First-principles data

- NaLi<sub>2</sub>Rh<sub>3</sub>O<sub>6</sub> (#12): PBEsol isotropic shear modulus μ (Hill approximation) 59.39 GPa, E<sub>Hill</sub> 154.5 GPa, largest normal-mode wavenumber at the simulation cell's Brillouin-zone center 571.6 cm⁻¹, ΔH<sub>mix</sub> relative to NaRhO<sub>2</sub> (R-3m) and LiRhO<sub>2</sub> (R-3m) 16.29 meV atom⁻¹, polycrystalline Poisson's ratio ν (Hill average) 0.300, isotropic aggregate V<sub>P</sub> 5.791 km/s
- rocksalt rubidium bromide: PBE isotropic shear modulus μ (Hill approximation) 6.35 GPa, E<sub>Hill</sub> 16.18 GPa, single-crystal elastic constant C11 27.27 GPa, single-crystal elastic constant C12 4.31 GPa, single-crystal elastic constant C44 4.17 GPa, largest normal-mode wavenumber at the simulation cell's Brillouin-zone center 81.98 cm⁻¹; vs observed: shear modulus = 6.46 GPa (rock salt, single crystal, 300 K, Hill average of measured single-crystal constants, ultrasonic pulse), Young's modulus = 16.71 GPa (NaCl structure, polycrystal, 298 K, Voigt-Reuss-Hill average of single-crystal constants, from single-crystal elastic constants), C11 = 31.85 GPa (rock salt, single crystal), C12 = 4.9 GPa (NaCl structure, 298 K, adiabatic), C44 = 3.8 GPa (NaCl type, single crystal, 298 K)
- mercury telluride (HgTe) (#216): PBEsol isotropic shear modulus μ (Hill approximation) 14.26 GPa, E<sub>Hill</sub> 38.43 GPa, single-crystal elastic constant C11 52.53 GPa, single-crystal elastic constant C12 36.53 GPa, single-crystal elastic constant C44 21.00 GPa, polycrystalline Poisson's ratio ν (Hill average) 0.347; vs observed: shear modulus = 14.7 GPa, Young's modulus = 39.4 GPa (290 K, Hill average from single-crystal stiffnesses), C11 = 54.8 GPa (zincblende, 290 K), C12 = 38.1 GPa (zincblende, 290 K), C44 = 20.4 GPa (single crystal, 290 K), Poisson's ratio = 0.344 (isotropic average of measured elastic constants)
- Nb4CN2 (I4/mmm): PET-MAD-S 1.6 (machine-learned potential) isotropic shear modulus μ (Hill approximation) 101.0 GPa, E<sub>Hill</sub> 264.9 GPa, single-crystal elastic constant C11 482.6 GPa, single-crystal elastic constant C12 106.4 GPa, single-crystal elastic constant C13 138.5 GPa, single-crystal elastic constant C33 380.9 GPa